{"compound": "scheelite-type YVO4", "space_group": "I41/a, no. 88", "system": "(001)-oriented surface", "method": "r²SCAN+rVV10", "ionisation energy [eV]": 7.57}
{"compound": "CaB2N2H10", "space_group": "C2", "method": "r²SCAN+rVV10", "magnetization M [μB/atom]": 0.00}
{"compound": "Mg2Ir", "space_group": "I4/mmm, no. 139", "method": "r²SCAN", "bulk elastic modulus [GPa]": 84}
{"compound": "TiCoNi2", "space_group": "Amm2", "method": "r²SCAN", "formation energy from the elements [eV atom⁻¹]": -0.34}
{"compound": "LiV2O5", "space_group": "Pmn21, no. 31", "method": "r²SCAN+U", "calculated lowest direct bandgap [eV]": 1.41}
{"compound": "W31Cd", "space_group": "Fm-3m", "method": "r²SCAN", "V/N [Å³ per atom]": 16.0}
{"compound": "Sn16Sb(BF4)7F28", "space_group": "Cm, no. 8", "system": "(201)-oriented surface", "method": "r²SCAN+rVV10", "surface formation energy [J m⁻²]": 0.21}
{"compound": "Sr2PbO4", "space_group": "Pbam", "method": "DD-r²SCANH with spin-orbit coupling", "calculated band gap [eV]": 3.45, "lab value": "band gap 1.75 eV (orthorhombic Pbam, powder, 300 K, UV-Vis diffuse reflectance)"}
{"compound": "CdAsP", "space_group": "I212121", "method": "r²SCAN+rVV10", "formation energy from the elements [eV atom⁻¹]": -0.13}
{"compound": "Zr2GeSi3", "space_group": "C2221", "method": "r²SCAN", "V/N [Å³ per atom]": 17.0}
{"compound": "ilmenite-type MgSnO3", "space_group": "R-3", "system": "Li on Mg's site", "method": "derived from HSE06, and from the study of a defect (r²SCAN, against HSE06's band edges, with one trapped carrier's self-interaction removed)", "ΔE between dopant acceptor level EA and nearest band edge [eV]": 1.41}
{"compound": "Sr4Zr4O11", "space_group": "Pm, no. 6", "system": "bromine interstitial defect", "method": "r²SCAN", "remark": "may include the filling of a band, for that concentration alone", "Eb of one added Br atom [eV]": 0.86}
{"compound": "Ca2V2O7", "space_group": "P-1, no. 2", "method": "HSE", "V/N [Å³ per atom]": 13.3}
{"compound": "ScVO3", "space_group": "Ibca, no. 73", "method": "r²SCAN+U", "remark": "the magnetic order is undecided", "largest site-resolved magnetic moment [Bohr magnetons]": 1.56, "μ0M [T]": 0.42, "min(E_non-FM) − EFM [meV per magnetic atom]": 0.0}
{"compound": "Sr2PoTe", "space_group": "P4/nmm, no. 129", "method": "r²SCAN", "r2SCAN high-frequency relative permittivity": 5.70}
{"compound": "2H-SiC", "system": "scandium at the silicon position", "method": "r²SCAN, against HSE06's band edges", "acceptor ionization energy [eV]": 0.50, "ionization energy of the deepest defect level, measured from the nearer band edge [eV]": 0.50}
{"compound": "HgGa4As4S", "space_group": "Cm", "method": "HSE", "calculated lowest direct bandgap [eV]": 1.11, "calculated E_gap with SO coupling [eV]": 1.03}
{"compound": "NiHf2N2", "space_group": "P-3m1, no. 164", "method": "r²SCAN", "bulk elastic modulus [GPa]": 137}
{"compound": "Sr3P2", "space_group": "C2/m", "method": "r²SCAN+rVV10", "magnetization M [μB/atom]": 0.00}
{"compound": "Ba2MnRuO6", "space_group": "C2/m, no. 12", "method": "r²SCAN", "magnetization M [μB/atom]": 0.00}
{"compound": "Cu2PS4", "space_group": "I-4, no. 82", "system": "(103)-oriented surface", "method": "r²SCAN", "surface formation energy [J m⁻²]": 0.41}
{"compound": "ordered YSe0.5S0.5", "space_group": "R3m, no. 160", "method": "r²SCAN", "calculated band gap [eV]": 0.00}
{"compound": "NaAsS2", "space_group": "P21/c, no. 14", "method": "r²SCAN+rVV10", "crystal density [g/cm^3]": 2.96, "E_compound − E_competing phases [meV per atom]": -43, "crystal binding energy relative to isolated atoms [eV atom⁻¹]": 3.30, "lab value": "density 2.86 g/cm³ (monoclinic, directly measured density)"}
{"compound": "Zr3C2H", "space_group": "P-3m1, no. 164", "method": "r²SCAN", "crystal density [g/cm^3]": 6.37, "E_compound − E_competing phases [meV per atom]": 79, "crystal binding energy relative to isolated atoms [eV atom⁻¹]": 6.62, "DOS at the Fermi level [per eV per atom]": 0.38}
{"compound": "ScHf7O16", "space_group": "Fm-3m, no. 225", "method": "r²SCAN0", "formation energy from the elements [eV atom⁻¹]": -3.65}
{"compound": "Y3ReC3", "space_group": "Cmcm, no. 63", "method": "r²SCAN", "crystal density [g/cm^3]": 6.91, "E_compound − E_competing phases [meV per atom]": -10, "crystal binding energy relative to isolated atoms [eV atom⁻¹]": 6.64, "DOS at the Fermi level [per eV per atom]": 0.40}
{"compound": "La12Ni6Au", "space_group": "Im-3, no. 204", "system": "hydrogen interstitial defect", "method": "r²SCAN", "Eb of one added H atom [eV]": 0.87, "change in cell volume induced by one extra hydrogen atom [Å3]": 2.4, "change in total magnetization of the cell upon insertion of one H atom [Bohr magnetons]": 0.00}
{"compound": "CdZn4S5", "space_group": "P3m1", "method": "HSE", "calculated lowest direct bandgap [eV]": 2.58, "calculated E_gap with SO coupling [eV]": 2.55, "lab value": "CdZn4S5 (alloy, F-43m): band gap 3.25 eV (film, 190 nm, optical absorption)"}
{"compound": "CaO2", "space_group": "I4/mmm", "method": "r²SCAN", "formation energy from the elements [eV atom⁻¹]": -2.08, "lab value": "formation enthalpy -157.4 kcal/mol, or -2.275 eV/atom"}
{"compound": "VAl", "space_group": "Cmmm, no. 65", "system": "(111)-oriented surface", "method": "r²SCAN", "surface formation energy [J m⁻²]": 1.64}
{"compound": "Sr24Hf5TiO36", "space_group": "P-3, no. 147", "system": "(10-11)-oriented surface", "method": "r²SCAN", "surface formation energy [J m⁻²]": 1.08}
{"compound": "La2AlN3", "space_group": "C2/c, no. 15", "system": "(021)-oriented surface", "method": "r²SCAN", "surface formation energy [J m⁻²]": 1.27}